Calculated properties

With LDA, we obtain for post-perovskite calcium iridate a net magnetic moment of 0.09 μB per atom. In the lab, CaIrO3 (Cmcm) shows a saturation moment per atom of 0.008 μB (polycrystal, 5 K, SQUID magnetometry). Calculations on the (100) surface of MnAu2Ag (space group I-4m2) (4.0 Å film) with LDA yield a net magnetic moment of 1.08 μB per atom. With r2SCAN+rVV10, we obtain for Fe3Pt2Ni (space group C2/m) a net magnetic moment of 1.75 μB per atom. With LDA, we obtain for BaSr2Fe2O6(101) surface (space group I4/mmm) (7.6 Å slab) (remark: not the ground state) a net magnetic moment of 0.81 μB per atom. Calculations on Fe4CoPdNi2(100) surface (space group I4mm) (5.4 Å slab) with r2SCAN yield a net magnetic moment of 2.00 μB per atom. With r2SCAN, we obtain for CoNi2Cu2 (space group I4mm) a net magnetic moment of 0.60 μB per atom. Calculations on Cs2NiCl5 (space group I4mm) with PBEsol+SOC yield a net magnetic moment of 0.12 μB per atom. With r2SCAN, we obtain for Sr2TiRuO6 (space group Fm-3m) (remark: doubtful: two programs disagree under PBEsol) a net magnetic moment of 0.20 μB per atom. Calculations on the (001) face of dicobalt germanide (Co2Ge) (space group P4/nmm) (5.8 Å slab) with r2SCAN+rVV10 yield a net magnetic moment of 0.85 μB per atom. With rMS-RPBEl, we obtain for the (110) surface of Zr2FeIn (space group P4/mmm) (11.1 Å film) a net magnetic moment of 0.12 μB per atom. With HSE06, we obtain for RuCrO4 (space group Cmmm) (remark: doubtful) a net magnetic moment of 0.20 μB per atom. With PBEsol, we obtain for Ru2Co3Ni2(010) surface (space group Cm) (3.6 Å slab) a net magnetic moment of 0.87 μB per atom. Calculations on Fe5Co3Pd2 (space group P4/mmm) with PBEsol yield a net magnetic moment of 2.00 μB per atom. With WC, we obtain for CoPtCu4 (space group P-3m1) a net magnetic moment of 0.25 μB per atom. Calculations on Gd2SCl4 (space group C2/c) with PBEsol yield a net magnetic moment of 2.00 μB per atom. With v2-sregTM, we obtain for Ho2CF2 (space group P-3m1) a net magnetic moment of 1.60 μB per atom. With HISS, we obtain for the (001) face of manganese disilicide (MnSi2) (space group I4/mmm) (3.7 Å slab) a net magnetic moment of 1.16 μB per atom. With LDA, we obtain for a (010) film of CrPt5 (about 12 Å thick, with iridium in place of the outermost platinum) a net magnetic moment of 0.23 μB per atom. Calculations on MnAgZn(100) surface (space group P4/nmm) (4.2 Å slab) with PBEsol (remark: doubtful: the cell's symmetry or starting geometry may have kept it from a lower structure) yield a net magnetic moment of 0.14 μB per atom. Calculations on La3Cu2Sn2(100) surface (space group Immm) (6.6 Å slab) with LDA yield a net magnetic moment of 0.00 μB per atom. Calculations on the (100) surface of Fr2MoOCl5 (space group I4mm) (10.9 Å film) with r2SCAN yield a net magnetic moment of 0.11 μB per atom. Calculations on PuCu2Si2 (space group I4/mmm) with HSE06 (remark: not the ground state) yield a net magnetic moment of 1.00 μB per atom. With PBEsol, we obtain for a (001) film of Co2Ag2Cu (slab thickness of about 11 Å, surface indexed in the ordered cell) a net magnetic moment of 0.69 μB per atom. Calculations on MgCr5Se8 (space group F-43m) with optB88-vdW yield a net magnetic moment of 1.14 μB per atom.